First-principles data

crystal	symmetry	method	remark	atomic volume [A^3/atom]	experiment
GeSn	F-43m	GGA-PBEsol	-	28.5	-
Ge3O8Si	P2	r²SCAN	-	8.8	-
face-centered cubic metallic silver	-	MACE-MPA-0 (machine-learned potential)	-	18.0	volume 17.06 Å³/atom (diffraction)
Al3BGa3In2N12Sc3	P3	r²SCAN	-	11.9	-
cubic SrHfO3	Pm-3m	GGA-PBE	-	14.2	-
AsGa3PSb	Cm	PET-MAD-S 1.6 (machine-learned potential)	-	23.7	-
AlN4Sc2Y	Pmmm	GGA-PBE	-	11.7	-
zinc-blende SiSn	-	LDA	-	25.9	-
K3Sb	P63/mmc	MS2	-	43.1	volume 42.02 Å³/atom (diffraction)
CuNi3	I4/mmm	PET-OMat-S (machine-learned potential)	-	11.0	-
AgCl6InK2	Fm-3m	LDA	-	25.7	-
GeO4Sn	Cmmm	PET-MAD-S 1.6+D3(BJ) (machine-learned potential)	-	10.6	-
antiperovskite potassium auride oxide	-	MACE-MPA-0 (machine-learned potential)	-	29.3	volume 28.78 Å³/atom (diffraction)
TiGeSi	Fdd2	PET-MAD-S 1.6 (machine-learned potential)	-	14.8	-
rhodium monogermanide (RhGe)	P6_3mc	GGA-PBE	-	20.7	RhGe (Pnma): volume 15.01 Å³/atom (diffraction)
D019 WCo3	P63/mmc	EAM (force field)	-	12.1	volume 11.69 Å³/atom (diffraction)
SiVZr	P4/nmm	GGA-PBE	-	16.4	volume 16.41 Å³/atom (diffraction)
MnP-type palladium monosilicide	Pnma	GGA-PBEsol	-	14.6	volume 14.65 Å³/atom (diffraction)
Al3In2N6Y	Cm	PET-MAD-S 1.6+D3(BJ) (machine-learned potential)	-	13.0	-
Al4Cu3	C2/m	EAM (force field)	doubtful: it relaxed to a cell whose proportions differ from the given one's by over 8%	13.3	-
iron diantimonide (FeSb2)	Pnnm	GGA-PBE	-	20.7	volume 20.32 Å³/atom (diffraction)
Al3GaIn2N12Sc4Y2	C2	MACE-MPA-0 (machine-learned potential)	-	11.5	-
Ge2MoSi4W2	Fmm2	r²SCAN	-	14.0	-
Pt2S6Sn	P-31m	r²SCAN+rVV10	-	21.0	-
In2Mg	C2/m	GGA-PBEsol	-	23.6	-
AgAs2AuK4	C2/m	revPBE	-	31.9	-
GeSi	P6_3mc	r²SCAN	-	21.3	-
indium(II) sulfide (InS)	R3m	PBE+D3(BJ)	-	26.2	InS (Pnnm): volume 23.29 Å³/atom (diffraction)
AuCuIn2	Cmmm	GGA-PBEsol	-	20.6	-
spinel GeN4Si2	-	SCAN	-	8.7	-
orthorhombic TiNiSi	Pnma	PET-OMat-S (machine-learned potential)	-	13.2	volume 13.19 Å³/atom (diffraction)
AlGa3N4	Pm-3m	GGA-PBEsol	-	9.1	-